In the lab, GaP0.5As0.5 (alloy, F-43m) shows a band gap of 2.0 eV (300 K). Within GW (G0W0 from PBE), ordered GaP0.5As0.5 (space group Pm, No. 6) (Pm atomic arrangement with 44% mixed pairs) is found to have a theoretical E_g of 1.7 eV.

Ta2NbN3 (space group P-6) (+1% biaxial strain in the (10-10) plane) was studied in GGA-PBEsol, where its theoretical E_g equals 0.0 eV.

Within HSE06+D3(BJ), ordered Cs0.5Li1.5O (space group P-3m1, No. 164) is found to have a theoretical E_g of 3.3 eV.

In1 Sn4 (space group Ccce, No. 68) was studied in vdW-DF-C09, where its theoretical E_g equals 0.0 eV.